Simulation summary

| compound | symmetry | system | expt. | functional | remark | result |
|---|---|---|---|---|---|---|
| AlGa4P5 | No. 160 | - | - | LDA | - | a 3.823 Å; lattice parameter c 46.80 Å; density ρ 3.876 g/cm³; mean nearest-neighbour (NN) spacing 2.338 Å; shortest interatomic distance d_min 2.335 Å |
| ruthenium disulphide (RuS2) | No. 58 | Mn substituting for Ru, 1/8 substitution | - | r2SCAN | - | a 4.579 Å; cell length b 5.636 Å; lattice parameter c 3.546 Å; average distance from the dopant site to its 6 nearest neighbors 2.309 Å; atomic volume change ΔΩ/Ω_0 -0.774 % |
| HgKSb | No. 187 | - | - | PBE | - | a 4.879 Å; lattice parameter c 5.397 Å |
| HfPdSi | Pnma | - | a = 6.57, b = 3.874, c = 7.565 Å (diffraction, on the paper's own axes) | PBE | - | a 6.601 Å; cell length b 3.894 Å; lattice parameter c 7.610 Å |
| ZrOs2 | P63/mmc | Hf substituting for Zr, 1 in 12 | - | r2SCAN | - | a 5.197 Å; lattice parameter c 8.577 Å; average distance from the dopant site to its 16 nearest neighbors 3.083 Å; atomic volume change ΔΩ/Ω_0 -0.107 % |
| CoNi | No. 187 | Au substituting for Co, 1/18 substitution | - | PBEsol | - | a 2.466 Å; lattice parameter c 4.016 Å; average distance from the dopant site to its 12 nearest neighbors 2.532 Å; atomic volume change ΔΩ/Ω_0 1.923 % |
| FeMn | No. 221 | - | - | PBEsol | - | a 2.773 Å |
| Al2As3Ga2Sb | No. 160 | - | - | PBEsol | - | a 4.091 Å; lattice parameter c 40.15 Å; density ρ 4.621 g/cm³; mean nearest-neighbour (NN) spacing 2.476 Å; shortest interatomic distance d_min 2.441 Å |
| Ga8As7Sb | Cm | In substituting for Ga (site 4 of 8), 1 in 24 | - | PBEsol | - | a 7.054 Å; cell length b 4.073 Å; lattice parameter c 26.76 Å; average distance from the dopant site to its 4 nearest neighbors 2.605 Å; atomic volume change ΔΩ/Ω_0 0.852 % |
| Hg2ZnS2Se | P3m1 | - | - | PBE | - | a 4.151 Å; lattice parameter c 10.34 Å |
| MgZnO2 | Cm | - | - | PBE | - | a 11.87 Å; cell length b 3.303 Å; lattice parameter c 5.677 Å; β (conventional cell) 118.1 deg |
| Ge2N2O | Cmc21 | - | a = 9.312, b = 5.755, c = 5.105 Å (diffraction, on the paper's own axes) | PBEsol | - | a 9.374 Å; cell length b 5.794 Å; lattice parameter c 5.143 Å; density ρ 4.500 g/cm³; mean nearest-neighbour (NN) spacing 1.805 Å; shortest interatomic distance d_min 1.782 Å |
| ditantalum silicide (Ta2Si) | No. 140 | As substituting for Si, dopant: As, 12.5% | - | r2SCAN | - | a 6.163 Å; lattice parameter c 5.082 Å; average distance from the dopant site to its 10 nearest neighbors 2.644 Å; atomic volume change ΔΩ/Ω_0 0.487 % |
| MoN2Ta | No. 156 | O substituting for N (site 2 of 4), 1/16 substitution | - | PBEsol | - | a 2.876 Å; lattice parameter c 11.48 Å; average distance from the dopant site to its 6 nearest neighbors 2.244 Å; atomic volume change ΔΩ/Ω_0 0.450 % |
| wurtzite GaP | P63mc | under -1.5% of biaxial strain in the (0001) plane | GaP (P63mc): a = 3.839, c = 6.34 Å (nanostructure, powder X-ray diffraction) | PBE | - | a 3.825 Å; lattice parameter c 6.426 Å |
| N2NbTa | No. 5 | - | - | PBE | - | a 10.78 Å; cell length b 5.237 Å; lattice parameter c 5.836 Å; density ρ 10.85 g/cm³; mean nearest-neighbour (NN) spacing 2.091 Å; β (conventional cell) 122.8 deg |
| Ge2SbTa | No. 160 | - | - | PBEsol | - | a 3.673 Å; lattice parameter c 20.72 Å; density ρ 9.219 g/cm³; mean nearest-neighbour (NN) spacing 2.637 Å; shortest interatomic distance d_min 2.547 Å |
| CoPtNi | P4/nmm | - | - | PBEsol | - | a 2.630 Å; lattice parameter c 10.49 Å; density ρ 14.31 g/cm³; mean nearest-neighbour (NN) spacing 2.491 Å; shortest interatomic distance d_min 2.421 Å |
| Heusler MnNi2Sb | - | Li substituting for Ni, dopant: Li, 25% | - | PBE | - | a 6.123 Å; average distance from the dopant site to its 8 nearest neighbors 2.677 Å; atomic volume change ΔΩ/Ω_0 2.831 % |
| Ag3Sb | No. 25 | Mg substituting for Ag (site 3 of 3), dopant: Mg, 4.17% | - | r2SCAN | doubtful: the cells may differ in a second way, such as a distortion that only some of them made, so their differences needn't come from the stated change | a 3.321 Å; cell length b 4.569 Å; lattice parameter c 5.276 Å; average distance from the dopant site to its 12 nearest neighbors 3.084 Å; atomic volume change ΔΩ/Ω_0 1.469 % |
| Al3CoNi2 | No. 65 | - | - | PBE | - | a 4.085 Å; cell length b 12.27 Å; lattice parameter c 2.862 Å; density ρ 5.957 g/cm³; mean nearest-neighbour (NN) spacing 2.484 Å; shortest interatomic distance d_min 2.475 Å |
| WSSe | R3m | - | - | PBE+D3(BJ) | - | a 3.220 Å; lattice parameter c 18.62 Å; density ρ 8.784 g/cm³; mean nearest-neighbour (NN) spacing 2.453 Å; mean interlayer distance 6.208 Å |
| SnGe7 | I-42m | - | - | PBE | - | a 5.896 Å; lattice parameter c 11.68 Å |
| SnC | P63mc | N substituting for C (site 1 of 2), 1 in 16 | - | r2SCAN | - | a 3.573 Å; lattice parameter c 11.68 Å; average distance from the dopant site to its 4 nearest neighbors 2.204 Å; atomic volume change ΔΩ/Ω_0 0.353 % |
| TaNbSb2 | Imm2 | Se substituting for Sb (next to 4 Nb and 2 Ta), 10% Se | - | PBEsol | - | a 3.665 Å; cell length b 3.679 Å; lattice parameter c 12.07 Å; average distance from the dopant site to its 6 nearest neighbors 2.654 Å; atomic volume change ΔΩ/Ω_0 -1.651 % |
| rock-salt barium sulphide | - | - | a = 6.39 Å (rock salt) | PBE | - | a 6.428 Å |
| thortveitite (scandium pyrosilicate) | No. 12 | - | a = 6.503, b = 8.498, c = 4.682 Å (structure refinement, on the paper's own axes) | PBE | - | a 6.555 Å; cell length b 8.589 Å; lattice parameter c 4.748 Å |
| GeSSeSn | No. 26 | - | - | rev-vdW-DF2 | - | a 3.914 Å; cell length b 4.494 Å; lattice parameter c 10.99 Å; density ρ 5.195 g/cm³; mean nearest-neighbour (NN) spacing 2.574 Å; mean interlayer distance 5.494 Å |
| GeNiPtSi | No. 31 | - | - | PBEsol | - | a 3.508 Å; cell length b 5.510 Å; lattice parameter c 5.830 Å; density ρ 10.45 g/cm³; mean nearest-neighbour (NN) spacing 2.398 Å; shortest interatomic distance d_min 2.370 Å |
| MgN2Re | No. 194 | - | - | r2SCAN | - | a 2.899 Å; lattice parameter c 10.73 Å; density ρ 10.14 g/cm³; mean nearest-neighbour (NN) spacing 2.140 Å; shortest interatomic distance d_min 2.136 Å |
| BiSb3Se6 | - | atomically thin sheet | - | PBEsol | - | a 4.025 Å; cell length b 6.982 Å; thickness between the outermost atoms 6.896 Å |
| ScInO3 | R-3 | - | - | PBEsol | - | a 5.410 Å; lattice parameter c 14.35 Å; density ρ 5.691 g/cm³; mean nearest-neighbour (NN) spacing 2.072 Å; mean In–neighbor distance (6 nearest neighbors) 2.195 Å |